NbMo2S3Se3 (P3m1), +1.5% (0001) biaxial strain
functional: r²SCAN+D3(BJ)
mean atomic volume: 19.9 Å³/atom

HgZn4S5 (R3m)
functional: DFT (r2SCAN)
calculated energy gap: 1.39 eV

Y2InGaO6 (R3), at 8 GPa
functional: DFT (r2SCAN)
electron effective mass: 0.38 m₀

fluorite-type SnO2
functional: DFT (PBE)
mean atomic volume: 11.7 Å³/atom
experiment: SnO2 (P42/mnm): volume 11.91 Å³/atom (diffraction)

PtInAl (F-43m)
functional: PET-OMat-S (machine-learned potential)
polycrystalline shear modulus in the Voigt-Reuss-Hill approximation: 23.56 GPa
E_VRH: 65.89 GPa
second-order elastic constant C11: 138.2 GPa
second-order elastic constant C12: 93.12 GPa
second-order elastic constant C44: 24.26 GPa

ScAl3O6 (P-3m1)
functional: GW (G0W0 from PBE)
calculated Eg^dir: 6.255 eV

Zr2HfNb2N5 (R3m)
functional: AM05
remark: doubtful
DOS near EF (about ±0.2 eV): 0.312 states/eV per atom

LiH (Fm-3m), -1% biaxial strain in the (001) plane
functional: DFT (PBEsol)
calculated energy gap: 2.56 eV

MgGeNP (P3m1), [11-20] axis strained uniaxially by +1%
functional: DFT (PBEsol)
average transverse strain: -0.219 %

TlBiSSe (C2/m)
functional: MACE-MPA-0 (machine-learned potential)
mean atomic volume: 29.5 Å³/atom

Al6P2NAs3 (P31m)
functional: DFT (r2SCAN)
remark: doubtful: it includes the strain energy of another functional's geometry
formation energy per atom: -0.71 eV per atom

GeSe, sheet, -2% biaxial strain in its plane
functional: DFT (PBEsol)
minimum optical phonon frequency ω_min at the Γ point (imaginary modes negative): 69.77 cm^-1

Fe2CoNi (P4/mmm), +1% (100) biaxial strain
functional: PET-OMat-S (machine-learned potential)
E_strained − E_unstrained: -0.036 meV atom⁻¹
direction-averaged in-plane stress σip (positive for tension): -0.067 GPa

Pb2MgS2Se (P-3m1), +3% biaxial strain in the (0001) plane
functional: DFT (PBEsol)
remark: without LO-TO splitting
maximum zone-center phonon frequency (no LO-TO splitting): 232 cm^-1

Ta3W2Cr3N4 (P4mm), at 4 GPa
functional: DFT (PBE)
unit cell dimension a: 3.014 angstrom
c-axis lattice parameter: 14.92 angstrom
density ρ: 13.75 g/cc
mean NN distance: 2.103 angstrom
minimum distance from N to its nearest neighbors: 1.993 angstrom
longest N–neighbour distance in the first coordination sphere: 2.295 angstrom

quartz (SiO2) (P3121), -2.4% (0001) biaxial strain
functional: DFT (r2SCAN)
electron effective mass: 0.49 m₀
experiment: SiO2 (amorphous): electron mass 0.5 m_e (film, tunnelling effective mass, thermally grown thin oxide, Fowler-Nordheim tunnelling)

LiSc2Ga2 (P4/mbm), +1.2% (100) biaxial strain
functional: WC
calculated energy gap: 0.00 eV

Cd2Be2S3Se (Pmm2)
functional: DFT (LDA)
mean atomic volume: 19.2 Å³/atom

Mn3ZnN (Pm-3m), -3% (001) biaxial strain
functional: DFT (r2SCAN)
DOS near EF (about ±0.2 eV): 0.600 states/eV per atom
spin polarization around the Fermi energy: -24.19 %
maximum site-projected spin moment: 2.831 Bohr magnetons
experiment: unstrained Mn3ZnN (cubic, Pm-3m): ordered moment 1 μB (for Mn, 4.2 K, Mn II site)

monoclinic double perovskite Sr2NiTeO6, constrained to the Sr2ZnTeO6 lattice
functional: DFT (PBEsol)
mean NN distance: 2.066 angstrom
average nearest-neighbor distance at the 6-coordinate Ni site: 2.069 angstrom

Hf3Nb3Si2 (R32)
functional: DFT (PBEsol)
mean atomic volume: 17.5 Å³/atom

alpha-Si3N4, -1.5% strain along the [0001] axis, no transverse cell relaxation
functional: PW91
electron effective mass: 0.66 m₀
experiment: Si3N4 (amorphous): electron mass 0.5 m_e (film, approximate value)

B6As (R-3m)
functional: DFT (PBE)
formation energy per atom: -0.17 eV per atom

MgCdZnO3 (P3m1)
functional: DFT (LDA)
mean atomic volume: 10.5 Å³/atom

LuYO3 (P3m1), [11-20] axis strained uniaxially by -1%
functional: DFT (PBEsol)
E_strained − E_unstrained: 0.260 meV atom⁻¹
uniaxial stress σ (positive in tension): -0.648 GPa

Hf4C3N (Pm-3m)
functional: DFT (PBEsol)
DOS near EF (about ±0.2 eV): 0.180 states/eV per atom

Ga3AsSb2 (I-4m2)
functional: DFT (LDA)
mean atomic volume: 25.9 Å³/atom

Ba2TiSnO6 (Fm-3m)
functional: DFT (PBE)
mean atomic volume: 13.9 Å³/atom

SnSTe (P63mc)
functional: optB88-vdW
DOS near EF (about ±0.2 eV): 0.673 states/eV per atom

Fe2OSe (R-3m), constrained to the Cd2OSe lattice
functional: DFT (r2SCAN)
magnetic moment per atom: 1.90 Bohr magnetons per atom

Zn2PBr (R3m), (0001)-plane biaxial strain: +2%, cell clamped out of plane
functional: r²SCAN+rVV10
calculated energy gap: 0.29 eV

TiWVC2 (R3m), +3.6% (0001) biaxial strain
functional: DFT (LDA)
DOS near EF (about ±0.2 eV): 0.424 states/eV per atom